First-principles data

Calculations on monoclinic Ge3Pb3C2 in Cm, No. 8 with PET-OMat-S (machine-learned potential) yield a mean atomic volume of 22 A^3/atom.
Calculations on orthorhombic tridymite (SiO2) in C2221, No. 20 (-0.5% biaxial strain in the (001) plane) with PET-OMat-S (machine-learned potential) yield a mean atomic volume of 15 A^3/atom. Experimentally, unstrained SiO2 (C2221) has a volume of 15.08 Å³/atom (diffraction).
Calculations on rhombohedral ordered In0.6Ga0.2Al0.2N in R3m, No. 160 with DFT-PBEsol yield a mean atomic volume of 14 A^3/atom.
With DFT-r2SCAN, we obtain for trigonal GaSnAgF6 in P312, No. 149 a mean atomic volume of 15 A^3/atom.
Calculations on cubic AlWTa2 in Fm-3m, No. 225 with rev-vdW-DF2 yield a mean atomic volume of 17 A^3/atom.
Calculations on rhombohedral Cu2MgSr in R-3m, No. 166 with BEEF-vdW yield a mean atomic volume of 24 A^3/atom.
With HISS, we obtain for CsRbK2BeAs2 in R3m a mean atomic volume of 38 A^3/atom.
Calculations on LaCN2Cl in P21/m with PET-MAD-S 1.6 (machine-learned potential) yield a mean atomic volume of 16 A^3/atom. Experimentally, it has a volume of 15.92 Å³/atom (diffraction).